First-principles data

| Crystal | Space group | System | Functional | Remark | Calculated energy gap [eV] | measured |
|---|---|---|---|---|---|---|
| hexagonal ordered TaTe$_{0.5}$Se$_{1.5}$ | No. 194 | - | r2SCAN meta-GGA | - | 0.00 | - |
| triclinic RhBi$_{2}$ | No. 2 | - | r2SCAN+rVV10 | - | 0.00 | RhBi2 (phase not stated): band gap 0 eV (a metal, no gap) |
| orthorhombic NiPt$_{2}$P$_{6}$ | No. 58 | - | r2SCAN meta-GGA | - | 0.00 | - |
| rhombohedral MgNiO$_{3}$ | No. 161 | - | r2SCAN+U | - | 0.58 | - |
| cubic ScPtP | No. 216 | - | HSE06 hybrid DFT | - | 0.61 | - |
| orthorhombic CaZnGeO$_{4}$ | No. 62 | - | HSE06 hybrid DFT | - | 4.44 | - |
| tetragonal ordered Ba$_{0.5}$Ca$_{0.5}$H$_{2}$ | No. 129 | - | DD-RSH-CAM with spin-orbit coupling | - | 3.54 | - |
| LaYN2 | Pna21 | - | HSE06 hybrid DFT | - | 2.89 | - |
| orthorhombic CsAg$_{2}$PSe$_{3}$S | No. 40 | - | r2SCAN meta-GGA | - | 1.36 | - |
| tetragonal lead(II) oxide | No. 129 | - | G0W0 with spin-orbit coupling | - | 2.55 | band gap 1.92 eV (α-PbO litharge, tetragonal) |
| rhombohedral CaNiO$_{3}$ | No. 148 | - | r2SCAN+U | - | 1.74 | - |
| BiMg2Te2 | P-3m1 | - | HSE06 hybrid DFT | - | 0.27 | - |
| triclinic K$_{9}$Hg$_{5}$TlTe$_{5}$ | No. 1 | - | HSE06 hybrid DFT | - | 1.71 | - |
| rhombohedral Bi$_{16}$Te$_{23}$ | No. 160 | - | r2SCAN+rVV10 | without spin-orbit coupling | 0.60 | - |
| monoclinic Ca$_{3}$La$_{2}$Te$_{2}$O$_{12}$ | No. 14 | - | HSE06 hybrid DFT | - | 5.38 | - |
| trigonal Ag$_{14}$In$_{6}$Ga$_{7}$IrO$_{28}$ | No. 147 | start: r²SCAN | GW (G₀W₀@r2SCAN) | - | 1.15 | - |
| tetragonal BaLaMgRuO$_{6}$ | No. 82 | - | HSE06 hybrid DFT | - | 2.48 | - |
| trigonal Ba$_{23}$ZnSb$_{8}$(BO$_{3}$)$_{8}$ | No. 156 | - | HSEsol | - | 1.57 | - |
| tetragonal TaIrSn | No. 131 | - | HSE06 hybrid DFT | - | 1.04 | TaIrSn (F-43m): optical gap 2.4 eV (diffuse reflectance) |
| chalcopyrite lithium aluminum telluride | - | - | DD-RSH-CAM with spin-orbit coupling | - | 3.31 | - |
| triclinic BiSc$_{4}$IrSb$_{4}$I$_{30}$ | No. 1 | - | r2SCAN+rVV10 | - | 2.09 | - |
| orthorhombic K$_{2}$MgBeP$_{2}$ | No. 72 | - | HSE06 hybrid DFT | - | 2.42 | - |
| trigonal Cs$_{17}$LiPr$_{18}$S$_{36}$ | No. 156 | - | HSEsol | 4f levels left out | 2.86 | - |
| rhombohedral RhPt$_{2}$Cu | No. 166 | - | r2SCAN meta-GGA | - | 0.00 | - |